PbIn2C (P63/mmc) was studied in r²SCAN+SOC, where its cell volume per atom equals 21.0 Å3/atom.

La2S2HF (P-6m2) was studied in DFT-r2SCAN, where its cell volume per atom equals 19.0 Å3/atom.

Sn3Zn3Se5Te (P3m1) was studied in SCAN, where its cell volume per atom equals 29.9 Å3/atom.

Within DFT-r2SCAN, InBr2I (P63/mmc) (remark: doubtful: two programs disagree under PBEsol) is found to have a cell volume per atom of 47.4 Å3/atom.

Within r²SCAN+D3(BJ), InSeCl7 (P1) (at 3 gigapascals) is found to have a cell volume per atom of 24.2 Å3/atom.

Within HISS+SOC, Ta3MoN2 (P3m1) (-3% biaxial strain in the (0001) plane) is found to have a cell volume per atom of 12.6 Å3/atom.

PtTi7 (Fm-3m) was studied in GFN1-xTB (tight binding), where its cell volume per atom equals 17.7 Å3/atom.

Within PET-OMat-S (machine-learned potential), Cu4Ag5Ge2Sb (P3m1) is found to have a cell volume per atom of 16.9 Å3/atom.

SnNiYLi (F-43m) was studied in PET-OMat-S (machine-learned potential), where its cell volume per atom equals 17.6 Å3/atom.

CsKInBi (R3m) (at 2 GPa) was studied in DFT-r2SCAN, where its cell volume per atom equals 39.0 Å3/atom.

Mg5FeY3 (P-62m) was studied in SevenNet-l3i5 (machine-learned potential) (remark: not the ground state; doubtful: it relaxed to a cell whose proportions differ from the given one's by over 8%), where its cell volume per atom equals 24.1 Å3/atom.

Ni6PdCo2Fe3 (Pmm2) was studied in MACE-MPA-0 (machine-learned potential), where its cell volume per atom equals 11.7 Å3/atom.

ordered Hg0.4Cd0.6Te (R3m) ((11-20)-plane biaxial strain: +1%) was studied in BLYP+D3(BJ), where its cell volume per atom equals 35.4 Å3/atom.

ZnNi2Ti (P4/mmm) was studied in PET-OMat-S (machine-learned potential), where its cell volume per atom equals 12.8 Å3/atom.

TaO2 (Fmm2) was studied in HSE06+D3(BJ), where its cell volume per atom equals 12.1 Å3/atom. As measured, TaO2 (I41/a) has a volume of 11.31 Å³/atom (diffraction).

Within MACE-MPA-0 (machine-learned potential), Ru8Co (I4/mmm) is found to have a cell volume per atom of 13.7 Å3/atom.

Within MACE-MPA-0 (machine-learned potential), Hg7S2Te5 (R3m) is found to have a cell volume per atom of 34.3 Å3/atom.

C10H10Cl4N2Pt (C2/m) (at 3 GPa) was studied in HSE06+D3(BJ), where its cell volume per atom equals 10.2 Å3/atom. In the lab, C10H10Cl4N2Pt (C2/m) at ambient pressure shows a volume of 11.74 Å³/atom (173 K, diffraction).

PoSe2 (R-3m) (+1% uniaxial strain parallel to [1-100]) was studied in DFT (LDA), where its cell volume per atom equals 27.3 Å3/atom.

Cu4AgPt3 (Pmm2) (-1% uniaxial strain parallel to [010]) was studied in r²SCAN+D3(BJ)-ATM, where its cell volume per atom equals 13.6 Å3/atom.

Ga3In5Se7S (P3m1) ((0001)-plane biaxial strain: +0.8%) was studied in rev-vdW-DF2, where its cell volume per atom equals 27.9 Å3/atom.

Within DFT-PBEsol, Cr5Ir (P4/mmm) (+3% biaxial strain in the (001) plane) (remark: doubtful) is found to have a cell volume per atom of 12.1 Å3/atom.

Within DFT-r2SCAN, scheelite-type VYO4 is found to have a cell volume per atom of 11.8 Å3/atom. In the lab, VYO4 (I41/amd) shows a volume of 13.28 Å³/atom (diffraction).

rock salt YTe was studied in SOGGA11, where its cell volume per atom equals 29.3 Å3/atom. Experimentally, YTe (Fm-3m) has a volume of 28.30 Å³/atom (diffraction).

SnSr4GeO8 (Cmmm) was studied in DFT-PBEsol, where its cell volume per atom equals 13.8 Å3/atom.

BiPbRb (P63mc) ((11-20)-plane biaxial strain: +3%) was studied in N12, where its cell volume per atom equals 45.1 Å3/atom.

Within HSE12+SOC, CoPtGeSi3 (R3m) is found to have a cell volume per atom of 14.4 Å3/atom.

Within DFT-PBEsol, InFe4Ti3 (P4/mmm) is found to have a cell volume per atom of 12.9 Å3/atom.

Al12Cr (Im-3) was studied in DFT-r2SCAN, where its cell volume per atom equals 15.9 Å3/atom.

CoPd3Sn4 (P-3m1) was studied in MACE-MPA-0 (machine-learned potential), where its cell volume per atom equals 19.8 Å3/atom.

CoIrMnGe (F-43m) was studied in DFT-r2SCAN, where its cell volume per atom equals 13.0 Å3/atom.

Within DFT (LDA), Hg3ZnS4 (Amm2) is found to have a cell volume per atom of 23.0 Å3/atom.